Task: estimate the EAM (force field) result for TaTi3Co2 in Fmm2 (remark: doubtful: it relaxed to a cell whose proportions differ from the given one's by over 8%).
Answer: mean atomic volume 15.6 Å^3/atom

Q: What does r²SCAN give for ordered In0.75Ga0.25P0.75As0.25 in Pm (at 4 GPa)?
A: The mean atomic volume is 23.7 Å^3/atom.

Task: estimate the r²SCAN+D3(BJ)-ATM result for Hf2ZrTe5Se in Cm.
Answer: mean atomic volume 30.4 Å^3/atom

Task: estimate the r²SCAN+D3(BJ) result for Bi4Se3 in R-3m.
Answer: mean atomic volume 30.8 Å^3/atom

Q: What does optB86b-vdW give for In2AlP2As in P-3m1?
A: The mean atomic volume is 20.1 Å^3/atom.

When unstrained BaSiF6 (R-3m) is measured, the volume is 13.08 Å³/atom (diffraction).
Task: estimate the r²SCAN result for BaSiF6 in R-3m (+1% uniaxial strain along [0001]).
Answer: mean atomic volume 13.1 Å^3/atom

Q: What does PBEsol give for PtNiGe2Si2 in R-3m (+2.4% axial strain in the [0001] direction)?
A: The mean atomic volume is 15.7 Å^3/atom.

Task: estimate the rMS-RPBEl result for Sc2N in P-3m1.
Answer: mean atomic volume 16.6 Å^3/atom

Q: What does AM05 give for CsB3S5 in P1?
A: The mean atomic volume is 23.4 Å^3/atom.

Q: What does HSE06+D3 give for YPSe4 in P-1 (at 1.5 GPa)?
A: The mean atomic volume is 25.6 Å^3/atom.

Q: What does PBEsol give for Ti3Ni2Ga in P4/mmm?
A: The mean atomic volume is 13.8 Å^3/atom.

Task: estimate the PET-OMAD-S (machine-learned potential) result for ordered Mg0.4Zn0.6S0.6Te0.4 in R3m.
Answer: mean atomic volume 24.1 Å^3/atom

Q: What does LDA give for PtCu2Ga in P4/mmm?
A: The mean atomic volume is 12.7 Å^3/atom.

Task: estimate the TM result for IrPt4Al5 in P4/m.
Answer: mean atomic volume 14.1 Å^3/atom

Task: estimate the r²SCAN+D3(BJ) result for MoSbBi in I4/mmm (+0.5% biaxial strain in the (001) plane).
Answer: mean atomic volume 25.2 Å^3/atom

Q: What does HSE12s give for RuSi in C2/m?
A: The mean atomic volume is 14.3 Å^3/atom.

Task: estimate the LAK result for YAlO2S in P4mm.
Answer: mean atomic volume 14.9 Å^3/atom

Q: What does MACE-MPA-0 (machine-learned potential) give for ordered Cs0.2K0.8H in C2/m (under biaxial strain of -1% in the (001) plane)?
A: The mean atomic volume is 24.0 Å^3/atom.

Q: What does PBEsol+D3(BJ) give for Cd4SnTe5 in R3m?
A: The mean atomic volume is 34.9 Å^3/atom.

Q: What does PET-OMat-S (machine-learned potential) give for Sr3Al2As3P in C2 (+2.4% axial strain in the [100] direction)?
A: The mean atomic volume is 27.2 Å^3/atom.

Task: estimate the optB88-vdW result for AuAsO2 in P21/m.
Answer: mean atomic volume 15.0 Å^3/atom

Q: What does rVV10 give for XeF2 in I4/mmm (at 4 GPa)?
A: The mean atomic volume is 17.8 Å^3/atom.

Q: What does r²SCAN give for Nb3Mo2Rh in P4/mmm?
A: The mean atomic volume is 16.5 Å^3/atom.

Task: estimate the PET-MAD-S 1.6 (machine-learned potential) result for HfZrCN in I41md.
Answer: mean atomic volume 12.3 Å^3/atom

Q: What does r²SCAN+D3(BJ) give for AgYS2 in I41/amd?
A: The mean atomic volume is 21.4 Å^3/atom.

Experiment gives unstrained NbN (P63/mmc) a volume of 10.55 Å³/atom (diffraction).
Q: What does CHGNet 0.3.0 (machine-learned potential) give for δ′-NbN (+0.75% axial strain in the [1-100] direction)?
A: The mean atomic volume is 10.9 Å^3/atom.

Task: estimate the SevenNet-0 (machine-learned potential) result for ordered SnS0.25Se0.75 in Pmmm.
Answer: mean atomic volume 27.1 Å^3/atom

Q: What does PBEsol give for SrLa2HfO6 in R3?
A: The mean atomic volume is 15.6 Å^3/atom.

Q: What does vdW-DF-cx give for α-N in Pa-3?
A: The mean atomic volume is 21.0 Å^3/atom.

Task: estimate the LDA result for Pd2In3 in P-3m1 (+2% axial strain in the [11-20] direction).
Answer: mean atomic volume 19.2 Å^3/atom

Task: estimate the MS-B86bl result for MgGaAl in I4mm.
Answer: mean atomic volume 18.6 Å^3/atom

When CuO (C2/c) is measured, the volume is 10.13 Å³/atom (diffraction).
Q: What does r²SCAN give for CuO in P42/mmc?
A: The mean atomic volume is 10.7 Å^3/atom.